Calculated properties

1. CuI (P4/nmm), -2% [110] uniaxial strain: PBE+D3(BJ) unit-cell parameter a 4.034 Å, cell parameter along the c axis 6.261 Å, density ρ 6.212 g/cm3, mean nearest-neighbour distance 2.660 Å, shortest I–neighbor distance in the first coordination shell 2.660 Å, maximum first-shell bond length around iodine 2.660 Å; vs experiment: unstrained CuI (F-43m): density 5.62 g/cm³ (288 to 298 K)
2. ThAl2 (P6/mmm), +1.2% uniaxial strain along [0001]: MACE-MPA-0 (machine-learned potential) min. optical phonon freq. at Γ (imag. as negative) 140.1 cm^-1
3. As4SeS (P3m1): DFT (LDA) theoretical bandgap 0.00 eV
4. Ga5P2As2Sb (Imm2): DFT (PBEsol) min. optical phonon freq. at Γ (imag. as negative) 49.24 cm^-1
5. Na2Si2O5 (P4/mmm), (100) in-plane biaxial strain of -0.5%: DFT (r2SCAN) strain energy Es -0.019 meV per atom, mean in-plane normal stress in the tension-positive convention -0.042 GPa
6. PbO, sheet, -1.5% uniaxial strain in its plane, at right angles to a shortest lattice vector: HSE06@PBE theoretical bandgap 3.54 eV
7. Mg5Cd3Te8 (P222): HSE06@PBE theoretical lowest direct band-gap energy E_dir 2.472 eV
8. Ge (P63/mmc): DFT (PBEsol) (remark: without LO-TO splitting) highest optical phonon frequency at Γ 121 cm^-1; vs experiment: highest zone-centre phonon 299 cm⁻¹ (4-layer polytype, powder, Raman)
9. InAlN2 (P-6m2): MACE-MPA-0 (machine-learned potential) enthalpy of formation -0.33 eV/atom
10. Sr2RuNbO6 (P4/mmm): SCAN theoretical bandgap 0.00 eV
11. WTa5Cr2N8 (C2/m): MACE-MPA-0 (machine-learned potential) K0 354 GPa
12. B2 ScCd: RPBE density of states N(E) averaged over approximately EF ± 0.2 eV 1.079 states/eV per atom, avg. Fermi velocity vF 3.352 10⁵ m/s, polycrystalline shear modulus in the Voigt-Reuss-Hill approximation 33.93 GPa, E_VRH 86.55 GPa, elastic tensor component C11 85.10 GPa, elastic tensor component C12 53.75 GPa